Calculated properties

* TiSnS4 (P-3m1): PET-OMAD-S+D3(BJ) (machine-learned potential) E_form -1.00 eV/atom
* TiBaO2S (Pm): GW (G0W0 from PBEsol) computed direct band gap 3.452 eV
* Al3Hf3C5 (P63/mmc): PBE cell length a 3.328 Å, length of lattice vector c 27.49 Å, crystal density 8.521 g/cm^3, average nearest-neighbor distance ⟨d_NN⟩ 2.134 Å, shortest center-to-vertex distance in the C coordination polyhedron 1.922 Å, longest C–X distance (X = first-shell neighbor) 2.354 Å
* YScTi2O6 (P-3m1): PBE crystal density 4.398 g/cm^3, average nearest-neighbor distance ⟨d_NN⟩ 2.041 Å, cell length a 3.418 Å, length of lattice vector c 12.15 Å, mean Ti-site bond distance (CN = 5) 1.992 Å
* Cu2AgPt (R3m), on the lattice of NiAgCu2: PBEsol near-Fermi-level density of states (DOS, window half-width ≈ 0.2 eV) 0.311 states/eV per atom, average v_F 9.360 10⁵ m/s, direction-averaged Drude plasma frequency 7.634 eV, Drude ħω_p (ab-plane component) 8.084 eV, free-carrier plasma energy in the c direction 6.643 eV, ⟨ρλ⟩ (orientational average) 8.156 10⁻¹⁶ Ω m²
* Cd3SeTe2 (P63mc): SevenNet-l3i5 (machine-learned potential) E_form -0.51 eV/atom
* Ge7Sn (P3m1), +1.5% biaxial strain in the (0001) plane: SevenNet-l3i5 (machine-learned potential) (remark: without LO-TO splitting) highest Γ-point phonon frequency 222 cm^-1 [observed: Ge0.875Sn0.125 (alloy, diamond cubic, biaxially strained, Fd-3m): highest zone-centre phonon 291.1 cm⁻¹ (film, 300 K, Raman spectroscopy)]
* SnZnCs6S6 (Cm), -1.2% biaxial strain in the (100) plane: PBEsol (remark: doubtful) reciprocal of the direction-averaged inverse hole effective mass 5.385 mₑ
* baddeleyite TiO2, -0.5% biaxial strain in the (010) plane: HSE03 computed direct band gap 3.450 eV [observed: unstrained TiO2 (anatase, I41/amd): smallest direct gap 3.98 eV (experiment quoted from earlier work)]
* Ta2LiRbO6 (Pmm2), +2% uniaxial strain along [100], other dimensions held: PBEsol (remark: doubtful) reciprocal of the direction-averaged inverse hole effective mass 1.945 mₑ, energy relative to the unstrained structure 5.627 meV per atom
* Cu10HfSr (P6/mmm): PBEsol c44 45.48 GPa, Poisson's ratio ν_H in the Hill approximation 0.334, longitudinal sound speed in the polycrystalline material 4.605 km s⁻¹, transverse wave speed c_T in a polycrystalline solid 2.299 km s⁻¹, elastic-constant Debye temperature T_D 317.0 K
* AlMnO3 (P-1), +2.4% biaxial strain in the (001) plane: PBE magnetic moment 0.00 Bohr magnetons per atom
* TiWO4 (Cmmm): r²SCAN (remark: doubtful: it includes the strain energy of another functional's geometry) E_form -2.62 eV/atom
* CoK3Cs3O4 (P63mc): PBE+U magnetic moment 0.00 Bohr magnetons per atom
* orthorhombic tridymite (SiO2) (C2221), +0.5% uniaxial strain along [100]: PBE mean atomic volume 15.7 A^3/atom [observed: unstrained SiO2 (C2221): volume 15.08 Å³/atom (diffraction)]
* Li5Cl4Br (I4/mmm), at 4 GPa: PBEsol reciprocal of the direction-averaged inverse hole effective mass 0.856 mₑ
* FeMnTa2 (P4/mmm): MACE-MPA-0 (machine-learned potential) c44 94.15 GPa, Poisson's ratio ν_H in the Hill approximation 0.319, longitudinal sound speed in the polycrystalline material 5.223 km s⁻¹, transverse wave speed c_T in a polycrystalline solid 2.694 km s⁻¹, elastic-constant Debye temperature T_D 370.3 K
* In2TeSe, two-dimensional crystal: r²SCAN (remark: doubtful) ionization potential (IP) 5.67 eV
* PbTiBa2O6 (P4/mmm), at 2.5 GPa: PBE cell length a 4.168 Å, length of lattice vector c 8.284 Å, crystal density 7.220 g/cm^3, average nearest-neighbor distance ⟨d_NN⟩ 2.188 Å, shortest center-to-vertex distance in the Ti coordination polyhedron 1.916 Å, longest Ti–X distance (X = first-shell neighbor) 2.084 Å
* Hf3S4Se2 (P-3m1): PBE+D3(BJ) crystal density 6.737 g/cm^3, average nearest-neighbor distance ⟨d_NN⟩ 2.584 Å, cell length a 3.642 Å, length of lattice vector c 17.63 Å, mean Hf-site bond distance (CN = 6) 2.584 Å
* WMoSe4 (P-6m2): vdW-DF reciprocal of the direction-averaged inverse hole effective mass 0.867 mₑ
* CuO (P63/mmc), +2% biaxial strain in the (0001) plane: LDA (remark: doubtful: it relaxed to a cell whose proportions differ from the given one's by over 8%) near-Fermi-level density of states (DOS, window half-width ≈ 0.4 eV) 1.009 states/eV per atom, energy relative to the unstrained structure 12.51 meV per atom, ⟨σ_∥⟩ (tension positive) 8.312 GPa
* Cu6STe5 (Pmm2), +1% biaxial strain in the (001) plane: PBE+D3(BJ) near-Fermi-level density of states (DOS, window half-width ≈ 0.4 eV) 0.503 states/eV per atom, energy relative to the unstrained structure 0.914 meV per atom, ⟨σ_∥⟩ (tension positive) 0.658 GPa
* Ti3NiLa2O10 (I-4m2), -1.5% biaxial strain in the (110) plane: SevenNet-0 (machine-learned potential) energy relative to the unstrained structure 3.564 meV per atom, ⟨σ_∥⟩ (tension positive) -3.072 GPa